ZnVGe (space group P4/nmm, no. 129) | DFT (PBEsol) | formation energy: -0.17 eV/atom
Na₄AgI₅ (space group Immm, no. 71) | vdW-DF3-opt1 | volume: 31.3 Å³/atom
Zn₃SSe₂ (space group P3m1, no. 156) | DFT (PBEsol) (remark: without LO-TO splitting) | highest zone-center phonon: 328 cm-1
Be₄SO₇ (space group F4̄3m, no. 216) | DFT (PBEsol) (remark: without LO-TO splitting) | highest zone-center phonon: 1117 cm-1
Cs5AuO2Te (space group P4/mmm) | DFT (PBEsol) | elastic constant C33: 46.53 GPa | elastic constant C44: 5.41 GPa | Poisson's ratio (Hill average): 0.322 | longitudinal speed of sound in a polycrystal: 2.513 km/s | transverse speed of sound in a polycrystal: 1.288 km/s | elastic Debye temperature: 128.1 K
Ca₂PdRh (space group Fm3̄m, no. 225) | OFR2 | volume: 20.0 Å³/atom
PbHgTeSe (space group Cm) | r2SCAN meta-GGA | mean distance from the Pb site to its 4 nearest neighbours: 3.048 Å
Mo₃In (space group Pm3̄n, no. 223) | r2SCAN+SOC | volume: 16.5 Å³/atom
TiSn₂S₂Se₄ (space group C2/m, no. 12) | BEEF-vdW | formation energy: -0.57 eV/atom
MgBi₂Te₄ (space group R3̄m, no. 166) | DFT-LDA | electron effective mass: 0.10 m_e
In₅PAs₃Sb (space group R3m, no. 160) | DFT (PBEsol) | shear modulus (Hill average): 24.52 GPa | Young's modulus (Hill average): 63.86 GPa | elastic constant C11: 90.55 GPa | elastic constant C12: 38.55 GPa | elastic constant C13: 31.68 GPa | elastic constant C33: 99.60 GPa
Cd₃Zn₃S₂Se₄ (space group P3m1, no. 156), uniaxially strained by -0.8% along [11̄00] | M06-SX | calculated smallest direct gap: 1.854 eV
Pd₄Ni (space group Immm, no. 71) | MACE-MPA-0 (machine-learned potential) | bulk modulus: 156 GPa
Mg₄TiAg (space group P4/mmm, no. 123) | AM05+SOC | density of states within about 0.2 eV of the Fermi level: 0.650 states/eV per atom
La4CS2 (space group Cmmm) | SevenNet-l3i5 (machine-learned potential) | shear modulus (Hill average): 26.04 GPa | Young's modulus (Hill average): 67.57 GPa | Poisson's ratio (Hill average): 0.298 | longitudinal speed of sound in a polycrystal: 4.119 km/s | transverse speed of sound in a polycrystal: 2.211 km/s | elastic Debye temperature: 241.7 K
MgZn₃Te₄ (space group P4̄m2, no. 115) | GW (G₀W₀@r2SCAN) | calculated smallest direct gap: 2.646 eV [experiment: MgZn3Te4 (alloy, F-43m): band gap 2.4 eV (UV-vis-NIR transmittance)]
MgZnSi₂N₄ (space group I4̄, no. 82) | HSE06 hybrid DFT | calculated band gap: 4.62 eV
Na₃ZnF₆ (space group R3, no. 146) | SevenNet-l3i5 (machine-learned potential) | shear modulus (Hill average): 15.10 GPa | Young's modulus (Hill average): 40.51 GPa | elastic constant C11: 67.56 GPa | elastic constant C12: 38.70 GPa | elastic constant C13: 31.69 GPa | elastic constant C33: 50.49 GPa
Sr₂NI (space group P6₃/mmc, no. 194), at a pressure of 0.5 GPa | HSE06 hybrid DFT | calculated band gap: 2.83 eV
Sc₂PBi (space group P6₃/mmc, no. 194), under biaxial strain of +1% in the (112̄0) plane | r2SCAN meta-GGA (remark: without LO-TO splitting) | highest zone-center phonon: 301 cm-1
Ti₃InB (space group Pm3̄m, no. 221) | HSE06 hybrid DFT | bulk modulus: 141 GPa
BaLaZn₃In (space group P3m1, no. 156) | DFT (PBEsol) | bulk modulus: 40 GPa
FeCo₃B₂ (space group Fmm2, no. 42) | HSEsol | density of states within about 0.4 eV of the Fermi level: 0.226 states/eV per atom | spin polarisation near the Fermi level: 1.62 % | largest spin moment on one atom: 3.143 μB
Ba₂ZnGe (space group Fm3̄m, no. 225) | r2SCAN meta-GGA | density of states within about 0.2 eV of the Fermi level: 0.089 states/eV per atom
Ag₃Cu (space group P4/mmm, no. 123) | r2SCAN+rVV10 (remark: doubtful: it includes the strain energy of another functional's geometry) | formation energy: 0.06 eV/atom
CaMoB4 (space group P6/mmm) | SevenNet-0 (machine-learned potential) (remark: without LO-TO splitting) | highest zone-center phonon: 706 cm-1
Al₃P₂As (space group P3m1, no. 156) | DFT (PBEsol) | electron effective mass: 0.32 m_e
Ge₃S₄Te₂ (space group P3m1, no. 156) | vdW-DF3-opt2 | formation energy: -0.19 eV/atom
Pt₄SiGe₃ (space group Pmm2, no. 25), at the lattice parameters of Sn₄SiGe₃ | SevenNet-l3i5 (machine-learned potential) | lowest optical phonon at the zone centre (negative if imaginary): 24.32 cm⁻¹
CuHg₂InSe₄ (space group I4̄, no. 82) | r2SCAN meta-GGA | volume: 26.9 Å³/atom
Zn₂ScSn (space group P4/mmm, no. 123) | PET-OMat-S (machine-learned potential) | formation energy: -0.38 eV/atom
CaCd₂O₃ (space group P3̄m1, no. 164) | HSE06 hybrid DFT | calculated smallest direct gap: 2.079 eV